First-principles data

GdScS3 in Pnma, on the r2SCAN structure
functional: B3LYP
calculated band gap: 3.2 eV
experiment: band gap 2.1 eV (optical band gap)

RbSb in P212121
functional: HSE06+D3
calculated band gap: 1.2 eV
experiment: band gap 0.88 eV

In1 Na1 O6 Te2 in Pbca
functional: DFT (PBE)
volume: 16 Å³/atom
experiment: volume 14.96 Å³/atom (298 K, diffraction)

yellow-phase CsSnI3 in Pnma
functional: DFT (r2SCAN)
lattice constant a: 10.600 Å
lattice constant b: 4.775 Å
lattice constant c: 17.922 Å
experiment: a = 10.35, b = 4.763, c = 17.684 Å (300 K, diffraction, on the paper's own axes)